Formula, Symmetry, expt., Theory, Result
Ba2CaUO6, Fm-3m, -, DFT (r2SCAN), density 6.54 g cm⁻³; E_hull (compound itself excluded from the hull) 27 meV atom⁻¹; atomisation energy per atom 6.23 eV atom⁻¹
Mn(BF4)F, Cmc2_1, -, r²SCAN+U, magnetization M 0.0 μ_B/atom
KIrP2, I-42d, -, DFT (r2SCAN), E_form -0.3 eV atom⁻¹
NaTmF4, Pmn21, -, DFT (r2SCAN), density 6.18 g cm⁻³
LaMg2Hg, Fm-3m, -, DFT (r2SCAN), E_form -0.2 eV atom⁻¹
WMo2Te6, Cm, -, r²SCAN+rVV10, volume per atom 26 A^3/atom
FeAu, P4/mmm, -, DFT (r2SCAN), "magnetic hardness parameter κ (self-consistent r2SCAN) 0.00; (BH)max upper limit (r2SCAN, self-consistent) 0 kJ/m³; μ_0M (r2SCAN) 1.21 T"
CsLiPb2, I-42d, -, DFT (r2SCAN), magnetization M 0.0 μ_B/atom
V6PdSi, Pm-3, -, DFT (r2SCAN), maximum local moment m_max 0.29 μ_B; saturation magnetization 0.27 T; magnitude of the spin polarization at the Fermi level 34 %; energy gain of the FM state over the most stable alternative spin configuration 3.6 meV per magnetic atom
YReOs, P3m1, -, DFT (r2SCAN), density 14.14 g cm⁻³; E_hull (compound itself excluded from the hull) 2 meV atom⁻¹; atomisation energy per atom 6.87 eV atom⁻¹; total density of states (TDOS) at EF 0.77 per eV per atom
Li2TiSiO5, P-1, -, r²SCAN+U, density 2.96 g cm⁻³; E_hull (compound itself excluded from the hull) 31 meV atom⁻¹
SrIn2Se4, Cccm, -, DFT (r2SCAN), volume per atom 30 A^3/atom
CaFeO3, Im-3, -, DFT (r2SCAN), volume per atom 11 A^3/atom
Cs2BeMn2Se4, P42/nnm, -, r²SCAN+rVV10, maximum local moment m_max 4.16 μ_B; saturation magnetization 0.00 T; energy gain of the FM state over the most stable alternative spin configuration -111 meV per magnetic atom
Cs6AuO2Cl, P-6m2, -, DFT (r2SCAN), volume per atom 37 A^3/atom
Na3VO4·3H2O, R3, -, r²SCAN+U+rVV10, calculated minimum direct energy gap 4.48 eV
BaNiO3, P6_3mc, -, DFT-PBE, calculated minimum direct energy gap 1.30 eV
In7GeIrO8, F-43m, -, DFT (r2SCAN), density 7.57 g cm⁻³; E_hull (compound itself excluded from the hull) -25 meV atom⁻¹; atomisation energy per atom 4.50 eV atom⁻¹
Heusler Co2TaGa, -, -, DFT (r2SCAN), shear modulus of elasticity 106 GPa; modulus of elasticity in tension 275 GPa
Mn2O3, Fdd2, "Mn2O3 (bixbyite, Tl2O3 type, Ia-3): density = 5.032 g/cm³ (298 K, X-ray density)", r²SCAN+U+rVV10, density 5.25 g cm⁻³; E_hull (compound itself excluded from the hull) 54 meV atom⁻¹
KIF6, Fm-3m, -, PBE0, E_form -1.9 eV atom⁻¹
bismoclite (BiOCl), P4/nmm, "smallest direct gap = 3.5 eV (298 K, optical absorption), density = 7.72 g/cm³ (288 K)", hybrid DFT (HSE06), calculated minimum direct energy gap 4.28 eV; density 7.26 g cm⁻³; E_hull (compound itself excluded from the hull) -71 meV atom⁻¹
TiVNi2Sb2, I-42d, -, DFT (r2SCAN), volume per atom 17 A^3/atom
SrCeN2, P4/mmm, SrCeN2 (R-3m): volume = 17.00 Å³/atom (diffraction), DFT (r2SCAN), volume per atom 17 A^3/atom